DFT results

crystal; space group; case; functional; remark; result; measured
monoclinic CoBaPO5; C2, no. 5; -; PBE+U; -; "lattice constant a 12.90 Å; b-axis length 7.515 Å; length of lattice vector c 7.387 Å; lattice angle β of the conventional cell 90.10 deg"; -
GaInN2; P4/nmm; -; AM05; -; calculated Eg (direct) 0.660 eV; In0.5Ga0.5N (alloy, wurtzite, P63mc): band gap 1.75 eV (film, 295 K, optical absorption)
monoclinic ZnSnO2; Cm, no. 8; -; PBE0@PBE; -; calculated Eg (direct) 3.524 eV; -
cubic AlCo2Mo; Fm-3m, no. 225; -; DFT-LDA; -; net spin moment 0.46 μB per atom; -
monoclinic Nb2Ta3C5; C2/m, no. 12; -; GGA-PBE; -; "lattice constant a 10.52 Å; b-axis length 3.166 Å; length of lattice vector c 7.762 Å; density 11.65 g/cm^3; average nearest-neighbor distance ⟨dNN⟩ 2.230 Å; lattice angle β of the conventional cell 119.5 deg"; -
SiZr3O8; R-3m; -; GGA-PBEsol; -; calculated Eg (direct) 2.427 eV; -
tetragonal MoWO6; P4/nmm, no. 129; biaxially strained by +0.5% in the (001) plane; r²SCAN; -; "strain energy 0.902 meV per atom; mean in-plane stress σ∥ (positive = tensile) 2.208 GPa"; -
tetragonal Ag3Se2; P-421m, no. 113; same cell size and shape as Cu3Se2; GGA-PBEsol; -; DOS within ~0.2 eV of EF 0.685 states/eV per atom; -
tetragonal Fe4Zn3O6F6; I-42m, no. 121; -; PBE+U; -; average volume per atom 14.6 Å³ per atom; -
orthorhombic NiTiSi2; Pmn21, no. 31; -; AM05; -; ΔHf -0.68 eV/atom; -
trigonal Zn3SSeTe; P3m1, no. 156; biaxially strained by +1.5% in the (11-20) plane; GGA-PBE; doubtful: the gap is so narrow that the bands may be crossed or inverted; calculated E_gap 0.14 eV; -
cubic TiSnPb2O6; Fm-3m, no. 225; -; GGA-PBEsol; -; average volume per atom 12.8 Å³ per atom; -
L11 CuNi; R-3m, no. 166; at 4 GPa; GGA-PBEsol; -; "lattice constant a 2.455 Å; length of lattice vector c 12.11 Å; density 9.633 g/cm^3; average nearest-neighbor distance ⟨dNN⟩ 2.455 Å; d_min(Cu–first shell) 2.455 Å; distance from Cu to its farthest first-shell neighbor 2.467 Å"; -
tetragonal Sn2Si3Ge5; I-4m2, no. 119; biaxially strained by +1.2% in the (001) plane; rSCAN; -; average volume per atom 24.5 Å³ per atom; -
tetragonal indium monobismuthide (InBi); P4/nmm, no. 129; biaxially strained by +1% in the (001) plane; PET-OMAD-S (machine-learned potential); -; average volume per atom 29.2 Å³ per atom; unstrained InBi (P4/nmm): volume 29.88 Å³/atom (diffraction)
hexagonal In2Si3O9; P63/mcm, no. 193; -; HSE06@PBE; -; calculated Eg (direct) 4.207 eV; -